Calculated properties

Crystal & Space group & System & experiment & Functional & Remark & Calculated min. direct gap [eV] \\
\hline
trigonal BaCd₂P₂ & P-3m1, trigonal & (11-20) biaxial strain, ε = +1% & unstrained BaCd2P2 (P-3m1): band gap = 1.46 eV (powder, photoluminescence) & DFT (PBEsol) & - & 0.513 \\
monoclinic ordered Sn₀.₅Ge₁.₅SiN₄ & Pm, monoclinic & (001) biaxial strain, ε = +2% & - & HSE06@PBE & - & 3.470 \\
trigonal PbZnTe₂ & P3m1, trigonal & - & - & r2SCAN meta-GGA & - & 1.478 \\
KNbO3 & R-3 & - & - & HSE06@PBE & - & 6.094 \\
tetragonal tin dioxide & P4₂/nmc, tetragonal & - & SnO2 (P42/mnm): optical gap = 3.63 eV (powder, diffuse reflectance) & HSE06 hybrid DFT & - & 2.564 \\
cubic BaF2 & Fm-3m & +1.6% uniaxial strain along [111], other dimensions held & unstrained BaF2 (Fm-3m): smallest direct gap = 11.0 eV (far-UV reflectance) & DFT (PBE) & - & 6.774 \\
trigonal ZrHf₂S₆ & P-3m1, trigonal & - & - & HSE06 hybrid DFT & - & 2.421 \\
zinc-blende ZnTe & - & - & band gap = 2.26 eV & DFT (PBEsol) & - & 1.232 \\
LiNaBr2 & P4/mmm & - & - & DFT (PBE) & - & 3.267 \\
tetragonal SrAgSeBr & P4/nmm, tetragonal & - & - & r2SCAN meta-GGA & - & 1.129 \\
GaAlAsSb & R3m & on the lattice of GaAlPSb & - & PBE+D4 & - & 0.622 \\
monoclinic ordered Mg₀.₃₇₅Zn₀.₂₅Cd₀.₃₇₅Se & Pm, monoclinic & - & - & HSE06@PBE & - & 2.122 \\
rhombohedral Mg₂Zn₅O₇ & R3m, rhombohedral & +1% biaxial (10-10) strain at constant perpendicular cell length & - & DFT (PBEsol) & - & 0.886 \\
trigonal ordered Mg₀.₅Zn₀.₅S₀.₅Se₀.₅ & P3m1, trigonal & - & - & HSE06@PBE & - & 2.873 \\
orthorhombic Ag₂HOI & Pnma, orthorhombic & - & - & DFT (PBEsol) & - & 1.388 \\
2H-MoTe2 & P63/mmc & +3.6% uniaxial strain along [1-100] & unstrained MoTe2 (P63/mmc): smallest direct gap = 1.06 eV (spectroscopic ellipsometry) & HSE06@PBE & - & 1.301 \\
orthorhombic ordered Ga₁.₅Al₀.₅NP & Cmm2, orthorhombic & - & - & HSE06+D3(BJ) & doubtful: the step to a band edge, which was taken from another method's bands, may not hold here & 0.428 \\
Ga3InO6 & Cm & - & In0.5Ga1.5O3 (alloy, monoclinic beta-Ga2O3 type (dominant), C2/m): band gap = 4.55 eV (film) & HSE06@PBE & - & 3.302 \\
trigonal InGa₂P₂As & P3m1, trigonal & P = 6 GPa & - & r2SCAN meta-GGA & - & 0.950 \\
CrWMo2O12 & Imm2 & - & - & DFT (PBEsol) & - & 0.496 \\
Sc2Hg3Sb4 & P-43m & at 1 GPa & - & HSE06 hybrid DFT & - & 1.158 \\
ZnGeN2 & P3m1 & +0.8% biaxial strain in the (10-10) plane & unstrained ZnGeN2 (Pna21): band gap = 3.2 eV (powder, diffuse reflectance at room temperature) & LAK & doubtful: the gap is so narrow that the bands may be crossed or inverted & 0.054 \\
trigonal Hf₃SSe₅ & P3m1, trigonal & P = 4 GPa & - & PBE0 & doubtful: the step to a band edge, which was taken from another method's bands, may not hold here & 2.401 \\
tetragonal tungsten triselenide & P-42₁m, tetragonal & (001) biaxial strain, ε = +0.8% & - & HSE06 hybrid DFT & - & 1.046 \\
HfSSe & P3m1 & - & - & HSE06@PBE & - & 2.539 \\
monoclinic GeSi₂ & Cm, monoclinic & - & - & HSE06 hybrid DFT & - & 1.096 \\
BaCaSn2O6 & P4/mmm & - & - & r2SCAN meta-GGA & - & 2.810 \\
monoclinic silicon diselenide & C2, monoclinic & - & - & HSE06@PBE & - & 2.520 \\
2H-silicon carbide & P6₃mc, hexagonal & wurtzite starting geometry & SiC (3C, F-43m): smallest direct gap = 6.0 eV (298 K) & DFT (PBE) & - & 3.942 \\
vacancy-ordered double perovskite rubidium hexachlorostannate & - & uniaxial strain ∥ [110]: +3% & unstrained Rb2SnCl6 (Fm-3m): optical gap = 4.42 eV (powder, diffuse reflectance) & GW (G₀W₀@PBE) & - & 5.030 \\
AuAgO8Br2 & R3m & at 1.5 GPa & - & r²SCAN+D3(BJ) & - & 0.531 \\
tetragonal lutetium tantalate & P-4m2, tetragonal & - & - & DFT-LDA & - & 2.603 \\